Computed values

* zinc-blende cadmium(II) telluride, +2% strain applied along the [001] axis: Stillinger-Weber (force field) volume 34.7 Å3/atom; vs experiment: unstrained CdTe (F-43m): volume = 34.01 Å³/atom (diffraction)
* CuIn3N2S2 in P-4m2, tetragonal: rev-vdW-DF2 (remark: without LO-TO splitting) top zone-centre optical mode 490 cm^-1
* Sc2NbSiO7 in Cm, monoclinic: PBEsol isotropic shear modulus μ (Hill approximation) 48.41 GPa, aggregate Young's modulus Y (VRH) 129.6 GPa, Poisson's ratio (Voigt–Reuss–Hill average) 0.338, vL (polycrystal) 7.169 km s⁻¹, polycrystalline transverse sound velocity 3.544 km s⁻¹, Debye temperature from elastic constants 508.4 K
* Ag2PdPt5 in Amm2: PBEsol Pd–neighbour distance averaged over the 12 closest atoms 2.787 angstrom
* RbNbF3 in Pm-3m, cubic, at the lattice parameters of RbVF3: PET-OMat-S (machine-learned potential) ω_max(Γ) of the simulation cell 622.5 cm^-1
* ordered Sb2S0.5Se1.5Te in R3m, rhombohedral: MACE-MPA-0+D3(BJ) (machine-learned potential) bulk elastic modulus 40 GPa
* L12 Ni3Co in Pm-3m, +2.4% biaxial strain in the (001) plane, other dimensions held: r2SCAN+rVV10 (remark: doubtful: the cells may be in different spin or electronic states, so their differences needn't come from the stated change) net spin moment 1.06 μB per atom; vs experiment: unstrained Co0.25Ni0.75 (alloy, Fm-3m): saturation moment per atom = 0.89 μB
* cubic trihafnium tetranitride in I-43d, cubic, uniaxially strained by +3% along [110], zero transverse strain: HSE06 minimum optical phonon frequency ω_min at the Γ point (imaginary modes negative) 83.86 cm^-1
* ordered Mg0.25Cd0.75Se0.25Te0.75 in Cm, monoclinic: M11 calculated band gap 6.04 eV
* Zn6Se5S in P31m, trigonal: PBEsol average high-frequency dielectric constant 7.026, direction-averaged n(0) 2.651, signed birefringence (nε − nω) 0.025
* TaMoIr2 in I-4m2, tetragonal: HSE12s (remark: without LO-TO splitting) top zone-centre optical mode 206 cm^-1
* Y2IrNi3 in R-3m, rhombohedral: r2SCAN minimum optical phonon frequency ω_min at the Γ point (imaginary modes negative) 103.9 cm^-1
* NiAl5 in C2/m, monoclinic: PBEsol minimum optical phonon frequency ω_min at the Γ point (imaginary modes negative) 112.0 cm^-1, λep 0.376, electron MFP at room temperature 11.45 nm
* BaAcGaO4 in I4mm, tetragonal: r2SCAN ρ_calc 8.026 g/cm^3, mean distance to the closest neighbouring atom 2.198 angstrom, a 3.964 angstrom, c 13.12 angstrom, mean distance d_avg of the 9 nearest atoms from the Ba site 2.785 angstrom
* GaAl2NP2 in Imm2, at 4.5 GPa: r2SCAN0 calculated smallest valence-to-conduction band gap at the same k-point 2.226 eV
* B4P2AsSb in P-4m2, tetragonal: AFQMC cohesive energy of the solid 4.742 eV atom⁻¹